titanium(IV) oxide(0 0 1) slab (space group Pmmn) by r²SCAN+rVV10 => semilocal ionisation energy 8.72 eV, semilocal electron affinity 5.18 eV; vs experiment: TiO2 (P42/mnm): ionisation energy 7.36 eV (single crystal, (001) face, photoelectron spectroscopy); TiO2 (rutile, P42/mnm): electron affinity 4 eV (single crystal, vacuum-reduced n-type, derived using Au work function 4.9 eV, Au Schottky barrier height)
ThTcRuP2(0 0 1) slab (space group I-4m2) by RPBE => adsorption energy of H by RPBE -0.52 eV, adsorption energy of N by RPBE -0.96 eV, adsorption energy of H less that of N by RPBE 0.44 eV
LaPt2P2 (space group P4/nmm) by r²SCAN => volume 18.0 Å³/atom
SiO2: α-quartz with 3 C added, structure 5b93e0 by r²SCAN => energy from the start -1.36 eV
LaSn2O3I (space group Pmma) by r²SCAN+rVV10 => energy of formation -2.08 eV/atom
double perovskite LiLa2NbO6 by r²SCAN => density 6.10 g/cm³, energy above competing phases 5 meV/atom, cohesive energy 6.61 eV/atom
osmium (0001) facet at a temperature of 25 °C, a pressure of 100 Pa and a strain of −1.5% by VASP (RPBE) (remark: counted from water less hydrogen) => energy of adsorbed O 0.15 eV
CdTe with a ZnTe content of 50% and arsenic doping of 10^18.2 cm⁻³, for a growth temperature of 1000 °C and an anion share of 0.1 by VASP (PBEsol with hybrid band edges) => log10 of the holes per cm³ 17.88, acceptor level 0.0612 eV, log10 of the compensating charge per cm³ 17.38, supersaturation -0.626 eV
zirconium(I) bromide (space group R-3m) by optB86b-vdW => net moment 0.00 μB/atom
Ba3AuH5 (space group P63/mmc) by r²SCAN => volume 20.1 Å³/atom
LiBiZrF8 (space group I-4) by HSE06 => calculated band gap 7.31 eV
BN (space group P63/mmc) by HSE06 => calculated least direct gap 5.42 eV; vs experiment: BN (hexagonal layered, P63/mmc): smallest direct gap 6.36 eV (film, 300 K, photocurrent excitation spectroscopy)
Rh3Si2Te4 (space group P21/c) by r²SCAN+rVV10 => volume 20.1 Å³/atom
In2O3: In2O3 with 1 Al, 1 N and 2 H added, and 1 In removed, in charge state −1, structure 67b3df by r²SCAN => energy from the start -1.28 eV
TlH4F5 (space group I41/a) by r²SCAN+rVV10 => density 3.90 g/cm³, energy above competing phases 5 meV/atom, cohesive energy 3.37 eV/atom
CuGaSe2, doped with 10^19 cm⁻³ Mg, grown at 950 °C with anion share 1 and copper share 0.6 by VASP (PBEsol with hybrid band edges) (remark: a lower limit) => log10 of the solubility per cm³ 21.50